We ran DFT-PBEsol on MgBaSi (P4/nmm) (remark: doubtful) and found that its volume is 27.7 Å³ per atom. In experiments on MgBaSi (P4/nmm), the volume is 27.88 Å³/atom (diffraction).
We ran GFN1-xTB (tight binding) on B4P2AsSb (Amm2) and found that its volume is 13.4 Å³ per atom.
When TeAsCl (P6_3mc) (-2.4% uniaxial strain parallel to [1-100]) is calculated with HSE06+D3, the lowest optical phonon at the zone centre (negative if imaginary) is 19.86 cm⁻¹.
We ran DFT (r2SCAN) on HfTi3Zr4N2 (Fmmm) and found that its density of states within about 0.4 eV of the Fermi level is 0.875 states/eV per atom, its highest zone-centre vibration of the computed cell is 527.5 cm⁻¹ and its energy of mixing from Hf2Zr2N and Ti2Zr2N in the P4/mmm structure is 5.920 meV/atom.